BaSi6N8O [Imm2, no. 44], biaxially strained by -3.6% in the (001) plane
functional: r2SCAN+rVV10+SOC
elastic strain energy: 44.90 meV/atom
direction-averaged in-plane stress σ_ip (positive for tension): -17.48 GPa

CaCu2SiP [I4mm, no. 107]
functional: HISS
lowest optical-branch frequency at the BZ center (negative for an imaginary mode): 109.3 cm-1

W2N [P6_3/mmc, no. 194], biaxially strained by -0.8% in the (0001) plane
functional: BLYP
volume per atom: 12.6 Å3/atom

VPt2Se4Te2 [C2/m, no. 12]
functional: r2SCAN+rVV10
remark: without LO-TO splitting
ω_max(Γ): 261 cm-1

NiSiGe [F-43m]
functional: optB88-vdW
E_form: -0.15 eV per atom

TaMoPtNi [Pmmm, no. 47]
functional: DFT (LDA)
E_form: -0.35 eV per atom

Zr2Al [I4/mcm, no. 140]
functional: rSCAN
density of electronic states g(E) within roughly 0.2 eV on either side of the Fermi level: 1.056 states/eV per atom

LiRh2Ge [Fm-3m, no. 225]
functional: DFT-r2SCAN
electron-phonon coupling parameter: 0.124
electron mean free path at room temperature: 32.00 nm

rhombohedral graphite (C) [R-3m], at 1.5 GPa
functional: optPBE-vdW
lowest optical-branch frequency at the BZ center (negative for an imaginary mode): 851.1 cm-1

MgSiN2 [I-42d, no. 122], at 15 GPa
functional: DFT-PBEsol
ε_s: 8.6
expt.: MgSiN2 (Pna21) at ambient pressure: static permittivity = 9.5 (powder)

Hg3ZnS4 [R3m, no. 160]
functional: vdW-DF-cx
E_form: -0.32 eV per atom

Mg3Pt2Au [P4/mmm, no. 123]
functional: r2SCAN-L
volume per atom: 16.3 Å3/atom

YGe2NbO8 [I-4, no. 82]
functional: DFT-PBEsol
G_Hill: 76.77 GPa
modulus of elasticity (Hill average): 204.8 GPa
C11: 373.8 GPa
C12: 168.6 GPa
C13: 130.1 GPa

SnSiGe2 [Fmm2, no. 42]
functional: PBEsol+SOC
density of electronic states g(E) within roughly 0.2 eV on either side of the Fermi level: 0.058 states/eV per atom

Cu2ZnI4 [I-42m]
functional: DFT-PBEsol
K_0: 24 GPa

HfZrN2 [P6_3/mmc, no. 194]
functional: DFT-PBEsol
lowest optical-branch frequency at the BZ center (negative for an imaginary mode): 82.69 cm-1
300 K lattice-scattering resistivity in the basal plane: 35.78 μΩ-cm
c-axis electron-phonon resistivity at room temperature: 13.71 μΩ-cm
electron-phonon coupling parameter: 0.124
electron mean free path at room temperature: 22.97 nm